Computed values

| Formula | Symmetry | Case | Method | Remark | Calculated band gap E_g [eV] | experimental value |
|---|---|---|---|---|---|---|
| Ca3Sb2 (calcium antimonide) | P-3m1, #164 | - | HSE06@PBE | - | 1.05 | - |
| hexagonal cadmium sulfide | - | - | PBE0 | - | 2.93 | band gap = 2.5 eV (wurtzite, bulk) |
| NbMo | P4/mmm | 3 + 3 superlattice | GGA-PBEsol | - | 0.00 | - |
| W2CSi | Pmm2, #25 | - | GGA-PBE | - | 0.00 | - |
| rock salt sodium fluoride | Fm-3m, #225 | under uniaxial strain of -3% in the [110] direction | PBE0@PBE | - | 9.30 | unstrained NaF (Fm-3m): band gap = 11.5 eV |
| rock salt lithium hydride | - | under an applied pressure of 5 GPa | HSE06 hybrid DFT | - | 3.96 | - |
| zinc blende Si0.5Ge0.5 | - | - | GW (G0W0@PBE) | - | 1.01 | Si0.5Ge0.5 (alloy, amorphous): optical gap = 1.43 eV (film, hydrogenated a-Si,Ge:H, about 50 at.% Ge, magnetron sputtered, Tauc plot) |
| CuAgBr2 | P4/mmm, #123 | - | r2SCAN+rVV10 | - | 0.44 | - |
| ordered Si0.5Sn0.5 | P-6m2, #187 | - | HSE06@PBE | doubtful: the step to a band edge, which was taken from another method's bands, may not hold here | 0.56 | - |
| B2 MoW | Pm-3m | - | DFT-LDA | - | 0.00 | - |
| RbH (rubidium hydride) | Fm-3m, #225 | keeping the KH lattice | HSE06@PBE | - | 3.68 | - |
| CdZn2SSe2 | I-4m2, #119 | keeping the MgZn2SSe2 lattice | HSE06@PBE | - | 2.21 | - |
| ordered Cd0.5Hg0.5S | P-4m2, #115 | - | HSE06@PBE | - | 1.19 | - |
| ordered BaMo0.5W0.5O4 | I-4, #82 | - | HSE06@PBE | - | 5.93 | - |
| half-Heusler ScPtSb | F-43m, #216 | - | HSE06 hybrid DFT | - | 0.98 | - |
| cubic lithium antimonide | - | under uniaxial strain of +1% in the [111] direction | HSE06@PBE | - | 1.19 | unstrained Li3Sb (β, Fm-3m): band gap = 1.25 eV |